We ran DFT (r2SCAN) on a neutral Ru antisite on the Sr site in rhombohedral O$_6$RuScSr$_2$ in No. 148 (30-atom cell) (remark: not the ground state) and found that its maximum spin magnetic moment on a single atom is 1.702 μB.
We ran r2SCAN+rVV10 on the (11$\bar{2}$0) facet of TlCdCrCl$_6$ in P312, no. 149 (6.5 Å film) and found that its maximum spin magnetic moment on a single atom is 2.720 μB.
When DyCuAs$_2$ in P4/nmm, no. 129 is calculated with DFT-PBEsol, the maximum spin magnetic moment on a single atom is 4.695 μB. In experiments on DyCuAs2 (P4/nmm), the ordered moment is 10 μB (ZrCuSi2 type, for Dy, 2.5 K, neutron powder diffraction).
We ran HSE12 on corundum V$_2$O$_3$ in R$\bar{3}$c, no. 167 and found that its maximum spin magnetic moment on a single atom is 1.647 μB. Experimentally, V2O3 (R-3c) has an ordered moment of 1.2 μB (for V).
We ran DFT (r2SCAN) on CsNiC2N2Cl in I4/mmm and found that its maximum spin magnetic moment on a single atom is 1.621 μB.
When the (001) surface of NiSiO3 in C2/c (7.3 Å film) is calculated with DFT (r2SCAN), the maximum spin magnetic moment on a single atom is 1.692 μB.
When a (0001)-cut slab of Ba (about 14 Å thick, with Eu for the outermost Ba) is calculated with hybrid DFT (HSE06), the maximum spin magnetic moment on a single atom is 6.844 μB.
We ran DFT (r2SCAN) on Te-site As in K$_2$Na$_2$SeTe in P4mm, no. 99 (1 in 8) (remark: doubtful) and found that its maximum spin magnetic moment on a single atom is 0.554 μB.
We ran DFT (LDA) on CsKMoOF5 in Imm2 and found that its maximum spin magnetic moment on a single atom is 0.817 μB.
When NpI$_3$ in P6$_3$/m, no. 176 is calculated with DFT (r2SCAN) (remark: not the ground state), the maximum spin magnetic moment on a single atom is 3.915 μB.
When the (001) surface of Ni2PtF8 in C2/m (8.3 Å film) is calculated with r2SCAN+rVV10 (remark: not the ground state), the maximum spin magnetic moment on a single atom is 1.726 μB.
When RaCuB$_2$O$_5$ in C2, no. 5 is calculated with DFT (r2SCAN), the maximum spin magnetic moment on a single atom is 0.678 μB.
When Cs$_2$PuO$_2$Cl$_4$ in C2/m, no. 12 is calculated with DFT-PBEsol, the maximum spin magnetic moment on a single atom is 1.632 μB.
We ran DFT (r2SCAN) on Mn substituting for Ru in La5Ru3Al2 in I213 (1 in 12) and found that its maximum spin magnetic moment on a single atom is 3.714 μB.
We ran DFT (r2SCAN) on Ge-site W in Ge$_2$N$_2$O in Cm, no. 8 (1 in 12) (remark: doubtful: two programs disagree under PBEsol) and found that its maximum spin magnetic moment on a single atom is 0.836 μB.
We ran DFT (r2SCAN) on a neutral Sr interstitial in SrCoSeO$_6$ in P312, no. 149 (27-atom cell) and found that its maximum spin magnetic moment on a single atom is 2.995 μB.
We ran r2SCAN+rVV10 on Mn-site Fe in PdBi$_2$MnO$_6$ in R3, no. 146 (1 in 4) (remark: not the ground state) and found that its maximum spin magnetic moment on a single atom is 3.856 μB.
We ran BEEF-vdW on Na$_3$CrSiCO$_7$ in P2$_1$/m, no. 11 and found that its maximum spin magnetic moment on a single atom is 2.796 μB.
When Se-site P (next to 2 Hf and 1 V) in Hf$_2$ZrV$_2$Se$_{10}$ in C2/m, no. 12 (5% P) is calculated with vdW-DF2, the maximum spin magnetic moment on a single atom is 1.362 μB.
We ran DFT (r2SCAN) on Sr$_2$La$_2$CoTe$_2$O$_{12}$ in R$\bar{3}$, no. 148 (remark: doubtful: two programs disagree under PBEsol) and found that its maximum spin magnetic moment on a single atom is 2.632 μB.
We ran MGGAC on La$_3$MnGaS$_7$ in P6$_3$, no. 173 (remark: not the ground state) and found that its maximum spin magnetic moment on a single atom is 4.412 μB.
When Mg-site Bi in Li$_2$MgBr$_4$ in Cmmm, no. 65 (1 in 8) is calculated with DFT-PBEsol (remark: doubtful: differences from other cells or methods may come from unequal k-meshes, smearings or other settings), the maximum spin magnetic moment on a single atom is 0.391 μB.
When the (010) facet of Cs$_4$RhO$_4$ in C2/m, no. 12 (13.2 Å film) is calculated with r2SCAN+D3(BJ)-ATM, the maximum spin magnetic moment on a single atom is 1.445 μB.
When F substituting for O in CaWO4 in I41/amd (1 in 24) is calculated with r2SCAN+rVV10 (remark: doubtful: differences from other cells or methods may come from unequal k-meshes, smearings or other settings), the maximum spin magnetic moment on a single atom is 0.305 μB.